At the PET-MAD-S 1.6+D3(BJ) (machine-learned potential) level, GeAsSe (Pnna) (ε_biax = -3% in the (001) plane) (remark: without LO-TO splitting) shows a highest phonon wavenumber at q = 0 (without LO–TO splitting) of 328 cm⁻¹.
At the PET-MAD-S 1.6 (machine-learned potential) level, CuAuZnGeTe4 (I-4) (remark: without LO-TO splitting) shows a highest phonon wavenumber at q = 0 (without LO–TO splitting) of 199 cm⁻¹.
At the PET-OMAD-S (machine-learned potential) level, CdO (I4/m) (+3.6% uniaxial strain along [100], other dimensions held) (remark: without LO-TO splitting) shows a highest phonon wavenumber at q = 0 (without LO–TO splitting) of 494 cm⁻¹. Experimentally, unstrained CdO (rocksalt, Fm-3m) has a highest zone-centre phonon of 262 cm⁻¹ (infrared measurements).
At the DFT (r2SCAN) level, InGa2PAs2 (Imm2) (remark: without LO-TO splitting) shows a highest phonon wavenumber at q = 0 (without LO–TO splitting) of 336 cm⁻¹.
According to DFT (PBEsol), ScCo4Zn (F-43m) (uniaxially strained by +1.5% along [111]) (remark: without LO-TO splitting) has a highest phonon wavenumber at q = 0 (without LO–TO splitting) of 375 cm⁻¹.
At the r2SCAN+D3(BJ) level, NbWSSe3 (P3m1) (4 GPa) (remark: without LO-TO splitting) shows a highest phonon wavenumber at q = 0 (without LO–TO splitting) of 415 cm⁻¹.
At the DFT (r2SCAN) level, ordered SrAuAs0.75P0.25 (Imm2) (ε_biax = -1% in the (001) plane) (remark: without LO-TO splitting) shows a highest phonon wavenumber at q = 0 (without LO–TO splitting) of 306 cm⁻¹.
At the DFT (PBEsol) level, LaBiO2Se (P2_1/m) (uniaxially strained by +1.5% along [001]) (remark: without LO-TO splitting) shows a highest phonon wavenumber at q = 0 (without LO–TO splitting) of 433 cm⁻¹.
According to DFT (PBEsol), Y4CNO2 (I4/mmm) (remark: without LO-TO splitting) has a highest phonon wavenumber at q = 0 (without LO–TO splitting) of 480 cm⁻¹.
At the DFT (PBEsol) level, AcKSe2 (R-3m) (-3% equibiaxial strain in (0001), other strain components zero) (remark: without LO-TO splitting) shows a highest phonon wavenumber at q = 0 (without LO–TO splitting) of 157 cm⁻¹.
According to PET-MAD-S 1.6 (machine-learned potential), TaAg2Cu3 (P4mm) (8 GPa) (remark: without LO-TO splitting) has a highest phonon wavenumber at q = 0 (without LO–TO splitting) of 245 cm⁻¹.
At the hybrid DFT (HSE06) level, copper metavanadate (P-1) (uniaxially strained by -0.5% along [001]) (remark: without LO-TO splitting) shows a highest phonon wavenumber at q = 0 (without LO–TO splitting) of 1040 cm⁻¹.
At the DFT (r2SCAN) level, MnRuAs4 (P2/m) (remark: doubtful; without LO-TO splitting) shows a highest phonon wavenumber at q = 0 (without LO–TO splitting) of 293 cm⁻¹.
According to DFT (r2SCAN), Sc2AlN3 (Immm) (2.5 GPa) (remark: without LO-TO splitting) has a highest phonon wavenumber at q = 0 (without LO–TO splitting) of 647 cm⁻¹.
According to DFT (r2SCAN), NbCoSi2 (P4/nmm) (remark: without LO-TO splitting) has a highest phonon wavenumber at q = 0 (without LO–TO splitting) of 429 cm⁻¹.
According to DFT (r2SCAN), ordered Cd0.8Zn0.2S0.6Te0.4 (R3m) (remark: without LO-TO splitting) has a highest phonon wavenumber at q = 0 (without LO–TO splitting) of 317 cm⁻¹.
At the SOGGA level, Sr3Se2Te (P-3m1) (remark: without LO-TO splitting) shows a highest phonon wavenumber at q = 0 (without LO–TO splitting) of 175 cm⁻¹.
According to PET-MAD-S 1.6 (machine-learned potential), CaZrHf2O7 (C2) (remark: without LO-TO splitting) has a highest phonon wavenumber at q = 0 (without LO–TO splitting) of 843 cm⁻¹.
According to DFT (PBEsol), W2AlC (P63/mmc) (-0.75% biaxial strain in the (10-10) plane) (remark: without LO-TO splitting) has a highest phonon wavenumber at q = 0 (without LO–TO splitting) of 709 cm⁻¹.
At the DFT (PBEsol) level, Zr2Ir3Ga2 (R-3m) (remark: without LO-TO splitting) shows a highest phonon wavenumber at q = 0 (without LO–TO splitting) of 228 cm⁻¹.
At the hybrid DFT (HSE06) level, LuGaO3 (R-3c) (remark: without LO-TO splitting) shows a highest phonon wavenumber at q = 0 (without LO–TO splitting) of 735 cm⁻¹.
At the MEAM (force field) level, MnNi5 (Cmmm) (+3.38% shear strain between [100] and [010]) (remark: without LO-TO splitting) shows a highest phonon wavenumber at q = 0 (without LO–TO splitting) of 317 cm⁻¹.
At the DFT (PBEsol) level, LaInOSe2 (P4/nmm) (remark: without LO-TO splitting) shows a highest phonon wavenumber at q = 0 (without LO–TO splitting) of 454 cm⁻¹.
At the hybrid DFT (HSE06) level, Zr3MoSi2 (Cmmm) (remark: without LO-TO splitting) shows a highest phonon wavenumber at q = 0 (without LO–TO splitting) of 348 cm⁻¹.